DFT results

In experiments on CaS (Fm-3m), the highest zone-centre phonon is 229 cm⁻¹ (single crystal, infrared reflection).
Task: estimate the r²SCAN+rVV10 result for rock-salt CaS [Fm-3m] (remark: without LO-TO splitting).
Answer: highest-frequency Γ mode without LO–TO splitting 235 cm-1

Task: estimate the HSE06+D3 result for zircon-type ScPO4 [I41/amd] (remark: without LO-TO splitting).
Answer: highest-frequency Γ mode without LO–TO splitting 1116 cm-1

Experimentally, CrN (Fm-3m) has a highest zone-centre phonon of 403 cm⁻¹ (film, 300 K, far-infrared ellipsometry).
Q: What does MS2 give for rock-salt CrN (remark: without LO-TO splitting)?
A: The highest-frequency Γ mode without LO–TO splitting is 438 cm-1.

In the lab, InP (F-43m) shows a highest zone-centre phonon of 308.2 cm⁻¹ (zincblende, 4.2 K, quoted from earlier work).
Q: What does vdW-DF2 give for InP (remark: without LO-TO splitting)?
A: The highest-frequency Γ mode without LO–TO splitting is 263 cm-1.

As measured, AlAs (F-43m) has a highest zone-centre phonon of 363 cm⁻¹ (zinc blende, Raman).
Q: What does r²SCAN+rVV10 give for AlAs (remark: without LO-TO splitting)?
A: The highest-frequency Γ mode without LO–TO splitting is 360 cm-1.

Experimentally, Ge (Fd-3m) has a highest zone-centre phonon of 300.6 cm⁻¹ (diamond, Raman).
Q: What does vdW-DF3-opt2 give for Ge (remark: without LO-TO splitting)?
A: The highest-frequency Γ mode without LO–TO splitting is 278 cm-1.

Q: What does PBE+D3 give for Nb$_{6}$K$_{4}$O$_{17}$ [Pna2$_{1}$] (remark: without LO-TO splitting)?
A: The highest-frequency Γ mode without LO–TO splitting is 900 cm-1.

Task: estimate the revPBE result for K3GdF6 [P21/c] (remark: without LO-TO splitting).
Answer: highest-frequency Γ mode without LO–TO splitting 421 cm-1

When MgKF3 (Pm-3m) is measured, the highest zone-centre phonon is 457 cm⁻¹ (at room temperature, by far-infrared reflectivity, on a single crystal).
Task: estimate the PBE0 result for perovskite MgKF$_{3}$ [Pm-3m] (remark: without LO-TO splitting).
Answer: highest-frequency Γ mode without LO–TO splitting 445 cm-1

In experiments on ZrSiS (P4/nmm), the highest zone-centre phonon is 347 cm⁻¹ (tetragonal PbFCl-type, single crystal, 300 K, Raman spectroscopy).
Q: What does PBE+D3 give for ZrSiS [P4/nmm] (remark: without LO-TO splitting)?
A: The highest-frequency Γ mode without LO–TO splitting is 366 cm-1.

Experimentally, CoTiO3 (R-3) has a highest zone-centre phonon of 693 cm⁻¹ (ilmenite, single crystal, 300 K, polarized Raman scattering).
Q: What does PBE give for CoTiO3 [R-3] (remark: without LO-TO splitting)?
A: The highest-frequency Γ mode without LO–TO splitting is 636 cm-1.

Experimentally, Nb3Br8 (R-3m) has a highest zone-centre phonon of 310 cm⁻¹ (300 K, polarized Raman scattering).
Q: What does PBE give for beta-Nb$_{3}$Br$_{8}$ (remark: without LO-TO splitting)?
A: The highest-frequency Γ mode without LO–TO splitting is 295 cm-1.

In experiments on WBaO4 (I41/a), the highest zone-centre phonon is 926 cm⁻¹ (scheelite, single crystal, 300 K, Raman scattering).
Task: estimate the SCAN result for scheelite-type WBaO$_{4}$ [I4$_{1}$/a] (remark: without LO-TO splitting).
Answer: highest-frequency Γ mode without LO–TO splitting 948 cm-1

Q: What does RPBE give for pyrope (Al$_{2}$Mg$_{3}$Si$_{3}$O$_{12}$) (remark: without LO-TO splitting)?
A: The highest-frequency Γ mode without LO–TO splitting is 1001 cm-1.

When NaCl (Fm-3m) is measured, the highest zone-centre phonon is 164 cm⁻¹ (film, far-infrared transmission).
Task: estimate the RPBE result for NaCl (remark: without LO-TO splitting).
Answer: highest-frequency Γ mode without LO–TO splitting 130 cm-1

Measurements on GdFeO3 (Pnma) find a highest zone-centre phonon of 640.5 cm⁻¹ (powder, 80 K, Raman).
Q: What does PBEsol, harmonic, on the crystal relaxed again in that give for gadolinium orthoferrite (GdFeO3) (remark: without LO-TO splitting)?
A: The highest-frequency Γ mode without LO–TO splitting is 558 cm-1.

Q: What does BLYP give for V2AlC MAX phase [P63/mmc] (remark: without LO-TO splitting)?
A: The highest-frequency Γ mode without LO–TO splitting is 651 cm-1.

When MoSrO4 (I41/a) is measured, the highest zone-centre phonon is 887 cm⁻¹ (powder, Raman).
Task: estimate the PET-OMAD, harmonic, on a structure that the potential relaxed and DFT didn't result for scheelite-type MoSrO$_{4}$ [I4$_{1}$/a] (remark: without LO-TO splitting).
Answer: highest-frequency Γ mode without LO–TO splitting 872 cm-1

Measurements on TbPO4 (I41/amd) find a highest zone-centre phonon of 1049 cm⁻¹ (zircon, single crystal, 298 K, highest Raman-active mode, B1g internal; 11 of 12 expected Raman modes observed, polarized Raman).
Task: estimate the SCAN result for TbPO$_{4}$ [I4$_{1}$/amd] (remark: without LO-TO splitting).
Answer: highest-frequency Γ mode without LO–TO splitting 1061 cm-1

Experimentally, Ti3AlC2 (P63/mmc) has a highest zone-centre phonon of 663.2 cm⁻¹ (Raman scattering).
Task: estimate the optB86b-vdW result for Ti3AlC2 [P63/mmc] (remark: without LO-TO splitting).
Answer: highest-frequency Γ mode without LO–TO splitting 665 cm-1

Experiment gives Sn4As3 (R3m) a highest zone-centre phonon of 178 cm⁻¹ (single crystal, polarized Raman).
Task: estimate the HSE06+D3 result for Sn4As3 [R-3m] (remark: without LO-TO splitting).
Answer: highest-frequency Γ mode without LO–TO splitting 181 cm-1

Experimentally, MnS (rock salt, Fm-3m) has a highest zone-centre phonon of 185 cm⁻¹ (infrared reflectance).
Task: estimate the SCAN result for beta-MnS [F-43m] (remark: without LO-TO splitting).
Answer: highest-frequency Γ mode without LO–TO splitting 289 cm-1

Experiment gives TmPO4 (I41/amd) a highest zone-centre phonon of 1061 cm⁻¹ (295 K, micro-Raman).
Task: estimate the PET-OMat, harmonic, on a structure that the potential relaxed and DFT didn't result for TmPO$_{4}$ [I4$_{1}$/amd] (remark: without LO-TO splitting).
Answer: highest-frequency Γ mode without LO–TO splitting 1019 cm-1

Experimentally, CaO2H2 (P-3m1) has a highest zone-centre phonon of 3645 cm⁻¹ (brucite type, powder, infrared spectroscopy).
Q: What does AM05 give for CaO$_{2}$H$_{2}$ [P-3m1] (remark: without LO-TO splitting)?
A: The highest-frequency Γ mode without LO–TO splitting is 3669 cm-1.

When RbI (Fm-3m) is measured, the highest zone-centre phonon is 76 cm⁻¹ (film, far-infrared transmission).
Q: What does MS2 give for rock-salt RbI [Fm-3m] (remark: without LO-TO splitting)?
A: The highest-frequency Γ mode without LO–TO splitting is 72 cm-1.

Task: estimate the PBEsol, harmonic, on the crystal relaxed again in that result for 1T-VSe2 [P-3m1] (remark: without LO-TO splitting).
Answer: highest-frequency Γ mode without LO–TO splitting 361 cm-1

Q: What does revPBE+D3 give for tetragonal BiOBr [P4/nmm] (remark: without LO-TO splitting)?
A: The highest-frequency Γ mode without LO–TO splitting is 450 cm-1.

Measurements on SnTe (Fm-3m) find a zone-centre TO phonon of 3.2 meV, or 25.8 cm⁻¹ (rock salt, 4 K).
Q: What does PBEsol give for rock-salt SnTe (remark: without LO-TO splitting)?
A: The highest-frequency Γ mode without LO–TO splitting is 33 cm-1.

When CdO (Fm-3m) is measured, the highest zone-centre phonon is 262 cm⁻¹ (rocksalt, infrared measurements).
Q: What does PBE give for CdO [Fm-3m] (remark: without LO-TO splitting)?
A: The highest-frequency Γ mode without LO–TO splitting is 228 cm-1.

Experimentally, ZnO (P63mc) has a highest zone-centre phonon of 551.7 cm⁻¹ (single crystal, 10 K, inelastic neutron scattering).
Task: estimate the optB86b-vdW result for ZnO (remark: without LO-TO splitting).
Answer: highest-frequency Γ mode without LO–TO splitting 525 cm-1

Task: estimate the revTPSS result for CdCl2 [R-3m] (remark: it relaxed far from the starting structure; without LO-TO splitting).
Answer: highest-frequency Γ mode without LO–TO splitting 214 cm-1

Task: estimate the rev-vdW-DF2 result for tetragonal BiOCl (remark: without LO-TO splitting).
Answer: highest-frequency Γ mode without LO–TO splitting 463 cm-1